{"formula": "Hf-Ta compound HfTa", "sg": "No. 227", "case": "in the HfW lattice", "xc": "HSE", "DOS within ~0.2 eV of E_F [states/eV per atom]": 1.127, "⟨v_F⟩ [10⁵ m/s]": 5.292}
{"formula": "Ta-Rh compound TaRh", "sg": "No. 123", "xc": "PET-MAD-S 1.6 (machine-learned potential)", "second-order elastic constant C44 [GPa]": 71.98, "Poisson's ratio (Voigt–Reuss–Hill average)": 0.366, "polycrystalline longitudinal elastic wave velocity v_l [km s⁻¹]": 4.445, "transverse wave speed c_T in a polycrystalline solid [km s⁻¹]": 2.041, "Debye characteristic temperature from elastic data [K]": 274.0}
{"formula": "LaLu3Te4F4", "sg": "Imm2", "xc": "r2SCAN+D3(BJ)-ATM", "mean atomic volume [Å3/atom]": 21.0}
{"formula": "Ba-Sr-Zn compound Ba2SrZn", "sg": "No. 35", "xc": "BEEF-vdW", "mean atomic volume [Å3/atom]": 46.6}
{"formula": "rhombohedral LaFeO3", "case": "under biaxial strain of +1.2% in the (0001) plane", "xc": "GGA-PBEsol", "net magnetization [μB/atom]": 0.60, "expt.": "unstrained LaFeO3 (orthorhombic perovskite, Pnma): saturation moment per atom = 0.0088 μB (single crystal, in a saturating field, weak ferromagnetic moment of canted antiferromagnet)"}
{"formula": "ScLaSi2 (scandium lanthanum silicide)", "sg": "No. 38", "xc": "GGA-PBEsol", "DOS within ~0.2 eV of E_F [states/eV per atom]": 0.788, "⟨v_F⟩ [10⁵ m/s]": 2.570, "Voigt–Reuss–Hill shear modulus [GPa]": 45.12, "E_Hill [GPa]": 114.5, "direction-averaged ω_p [eV]": 2.991, "direction-averaged ρλ [10⁻¹⁶ Ω m²]": 18.64}
{"formula": "InScB2N4", "sg": "I-42m", "case": "on the lattice of InGaB2N4", "xc": "r²SCAN", "remark": "without LO-TO splitting", "highest Γ-point phonon frequency [cm⁻¹]": 906}
{"formula": "ordered CdS0.8Te0.2", "sg": "No. 160", "xc": "r²SCAN", "crystal density [g/cc]": 4.998, "average nearest-neighbor distance ⟨d_NN⟩ [Å]": 2.570, "unit-cell edge length a [Å]": 4.250, "c [Å]": 52.11, "Cd-site bond length averaged over the 4 nearest neighbours [Å]": 2.608}
{"formula": "ordered Mg0.5Zn0.5O", "sg": "No. 115", "xc": "HSE", "calculated band gap [eV]": 3.44, "expt.": "Mg0.5Zn0.5O (alloy): band gap = 4.5 eV (film, metastable solid solution)"}
{"formula": "AlP (aluminum phosphide)", "sg": "No. 107", "xc": "GGA-PBEsol", "DOS within ~0.2 eV of E_F [states/eV per atom]": 0.302, "⟨v_F⟩ [10⁵ m/s]": 6.616, "Voigt–Reuss–Hill shear modulus [GPa]": 40.50, "E_Hill [GPa]": 105.2, "second-order elastic constant C11 [GPa]": 164.5, "second-order elastic constant C12 [GPa]": 117.4}
{"formula": "La-Co-Al compound LaCoAl5", "sg": "No. 123", "case": "1.5 GPa", "xc": "M11-L", "DOS within ~0.2 eV of E_F [states/eV per atom]": 0.267}
{"formula": "Zn2Hg2SSe3", "sg": "P3m1", "xc": "Stillinger-Weber (force field)", "softest optical mode frequency at q = 0 (negative if unstable) [cm⁻¹]": 35.83}
{"formula": "SrMgOTe", "sg": "No. 186", "xc": "vdW-DF2", "electron effective mass [m0]": 0.26}
{"formula": "SrPdO3 (strontium palladium oxide)", "sg": "No. 12", "xc": "r²SCAN", "orientationally averaged effective hole mass (harmonic average) [m0]": 2.266}
{"formula": "Sr2ZnPBi", "sg": "P21/m", "xc": "r²SCAN", "orientationally averaged effective hole mass (harmonic average) [m0]": 0.122}
{"formula": "Cu2NiCo", "sg": "P4/mmm", "xc": "MACE-MPA-0 (machine-learned potential)", "second-order elastic constant C44 [GPa]": 110.5, "Poisson's ratio (Voigt–Reuss–Hill average)": 0.309, "polycrystalline longitudinal elastic wave velocity v_l [km s⁻¹]": 5.319, "transverse wave speed c_T in a polycrystalline solid [km s⁻¹]": 2.798, "Debye characteristic temperature from elastic data [K]": 412.5}
{"formula": "CrTiSiC3", "sg": "No. 156", "xc": "r²SCAN", "mean atomic volume [Å3/atom]": 11.5}
{"formula": "ordered Sn0.25Ge0.125Si0.625", "sg": "No. 111", "xc": "r²SCAN", "heat of formation [eV atom⁻¹]": 0.13}
{"formula": "Si5C", "sg": "No. 187", "case": "under uniaxial strain of -3% in the [1-100] direction, other dimensions fixed", "xc": "AM05", "calculated band gap [eV]": 0.00}
{"formula": "LiAg2In3O6 (lithium silver indium oxide)", "sg": "No. 12", "xc": "r²SCAN", "orientationally averaged effective hole mass (harmonic average) [m0]": 1.532}
{"formula": "VZr2Se2S4", "sg": "No. 12", "xc": "rVV10", "mean atomic volume [Å3/atom]": 22.4}
{"formula": "PbCO2Cl", "sg": "No. 12", "case": "under biaxial strain of -1% in the (010) plane", "xc": "vdW-DF-C09", "energy relative to the unstrained structure [meV/atom]": 1.164, "average of the two in-plane principal stresses (tension taken as positive) [GPa]": -1.182}
{"formula": "GaPOS3", "sg": "No. 1", "case": "uniaxially strained by -2.4% along [001]", "xc": "r²SCAN", "softest optical mode frequency at q = 0 (negative if unstable) [cm⁻¹]": 97.39, "direction-averaged optical dielectric constant": 4.474, "static refractive index n(0) averaged over directions": 2.115}
{"formula": "InGeGaTe3", "sg": "No. 107", "case": "(100) biaxial strain, ε_∥ = +2%, ε_⊥ = 0", "xc": "r²SCAN", "remark": "without LO-TO splitting", "highest Γ-point phonon frequency [cm⁻¹]": 157}
{"formula": "Sr2IrGa", "sg": "R3m", "xc": "r2SCAN+SOC", "remark": "doubtful", "⟨v_F⟩ [10⁵ m/s]": 3.681}
{"formula": "Ni2PbO4", "sg": "Fd-3m", "xc": "HSE", "heat of formation [eV atom⁻¹]": -1.18}
{"formula": "Al3P2As", "sg": "No. 44", "case": "1 GPa", "xc": "PET-OMat-S (machine-learned potential)", "κ_l,avg (300 K) [W/(m K)]": 42.95, "average κ_L at 300 K (isotopically pure) [W/(m K)]": 42.95}
{"formula": "CuNbO3 (copper niobium oxide)", "sg": "No. 12", "xc": "GW (G0W0@r2SCAN)", "calculated direct gap E_g,dir [eV]": 2.431, "expt.": "smallest direct gap = 2.09 eV (powder, diffuse reflectance)"}
{"formula": "Sn3C3Si2", "sg": "No. 156", "xc": "SCAN+rVV10", "DOS within ~0.2 eV of E_F [states/eV per atom]": 0.175}
{"formula": "Mo-In compound Mo3In", "sg": "No. 65", "xc": "optB86b-vdW", "mean atomic volume [Å3/atom]": 16.8}
{"formula": "RuRhGaGe (ruthenium rhodium gallium germanide)", "sg": "No. 216", "xc": "OFR2", "DOS within ~0.2 eV of E_F [states/eV per atom]": 0.259, "⟨v_F⟩ [10⁵ m/s]": 3.799}
{"formula": "epsilon-FeSi-type NiSi", "xc": "GGA-PBEsol", "remark": "without LO-TO splitting", "highest Γ-point phonon frequency [cm⁻¹]": 383, "expt.": "NiSi (Pnma): highest zone-centre phonon = 398 cm⁻¹ (film, Raman scattering at room temperature)"}